Formula, Space group, System, Theory, Remark, Result, observed
wurtz-stannite HgCu2SiS4, -, -, r²SCAN, -, modulus of elasticity in shear 30 GPa; tensile modulus 81 GPa, -
UMn2O6, P-31m, -, r2SCAN+U, -, mean atomic volume 11.4 Å3/atom, -
IrY4Ge3, Pmm2, -, r²SCAN, -, formation energy per atom -0.94 eV per atom, -
Al5Ba2Si3, P4mm, treated as non-magnetic, r²SCAN, -, mass per unit volume 3.61 g cm⁻³; energy of cohesion 3.91 eV per atom; density of states at the Fermi level 0.29 per eV per atom, -
MAX-phase GaV2N, -, treated as non-magnetic, r²SCAN, -, mass per unit volume 6.69 g cm⁻³; energy of cohesion 5.10 eV per atom; density of states at the Fermi level 0.756 per eV per atom, -
CuS, C2/c, -, PBE, -, formation energy per atom -0.14 eV per atom, "CuS (covellite, P63/mmc): formation enthalpy = -53.1 kJ/mol (298.15 K)"
Nb2VC2, P3m1, -, r²SCAN, -, magnetic moment per atom 0.00 μ_B/atom, -
Na4Ni3FeO8, R-3m, -, r2SCAN+U, the magnetic order is undecided, magnetic moment per atom 0.50 μ_B/atom, -
CuLaAs, P63/mmc, -, PBE, -, mass per unit volume 7.08 g cm⁻³; energy of cohesion 4.51 eV per atom; density of states at the Fermi level 0.94 per eV per atom, -
Mn2CsAs2, I4/mmm, -, r²SCAN, -, mean atomic volume 26.6 Å3/atom, -
USbS, P4/nmm, -, "the Hubbard-I limit (on PBEsol, with multiplets scaled as the lanthanides' are)", -, f-ion oxidation state (Hubbard-I) 3; Hubbard-I excitation energy for fⁿ → fⁿ⁺¹ + valence-band hole 4.7 eV, -
Co2SnSe3S, Cm, transition: Néel, r2SCAN linear response, -, θ_CW (linear response) -470 K; magnon bandwidth from linear-response theory 92 meV; spin-wave velocity v_sw from linear-response theory 39.8 km/s, -
Ba3Ra2Br10, Amm2, -, r2SCAN+rVV10, -, mass per unit volume 5.34 g cm⁻³; energy relative to competing phases 16 meV per atom; energy of cohesion 4.18 eV per atom, -
PbRbF3, R3c, -, r2SCAN+rVV10, -, mass per unit volume 5.84 g cm⁻³; energy relative to competing phases 24 meV per atom; energy of cohesion 4.03 eV per atom, -
CsMg2Mn2As3, P4mm, -, r2SCAN+rVV10, -, magnetic moment per atom 0.00 μ_B/atom, -
CdRa2As2, Cmc21, -, HSE06, -, computed electronic band gap 0.73 eV, -
PtAg2Cl6, P-31m, -, r²SCAN, -, mass per unit volume 5.16 g cm⁻³; energy of cohesion 2.77 eV per atom, -
BiYSe3, Pnma, -, PBE, -, computed electronic band gap 1.17 eV, -
ZnMgPo2, P-4m2, -, r²SCAN, -, formation energy per atom -0.53 eV per atom, -
NaKRb2S4, P-6m2, -, r2SCAN+rVV10, -, formation energy per atom -1.05 eV per atom, -
Sn3CuHf5, P63/mcm, -, r²SCAN, -, mean atomic volume 20.4 Å3/atom, -
MnLuGe, Pnma, -, r²SCAN, -, formation energy per atom -0.67 eV per atom, -
KNiBr3, Pnma, -, r2SCAN+U+rVV10, -, mass per unit volume 4.32 g cm⁻³; energy relative to competing phases 4 meV per atom, -
Ag3BaS2F, P-6m2, -, r²SCAN, -, magnetic moment per atom 0.00 μ_B/atom, -
β-Ag2Se, -, -, r²SCAN, -, mean atomic volume 20.1 Å3/atom, volume = 19.80 Å³/atom (diffraction)
NiMn7O12, C2/c, -, r2SCAN+U, -, mass per unit volume 5.08 g cm⁻³; energy relative to competing phases 1 meV per atom, -
HgAu2Cs2, Ibam, -, PBE, -, mass per unit volume 6.45 g cm⁻³; energy of cohesion 1.82 eV per atom, -
CoMnTe2O6, Cm, -, r2SCAN+U, -, mass per unit volume 4.99 g cm⁻³, -
AuYb, Pnma, -, "the Hubbard-I limit (on PBEsol, with multiplets scaled to measurement)", -, f-ion oxidation state (Hubbard-I) 2, -
Ba3CaHg2, P4/mmm, -, r²SCAN, -, magnetic moment per atom 0.00 μ_B/atom, -
Mn2MgO4, I41/a, -, r2SCAN+U, -, magnetic moment per atom 0.00 μ_B/atom, "Mn2MgO4 (phase not stated): saturation moment per atom = 0.029 μB (4.2 K, approximate)"
MoKrCl3, P63/mmc, -, HSE06, -, formation energy per atom -0.93 eV per atom, -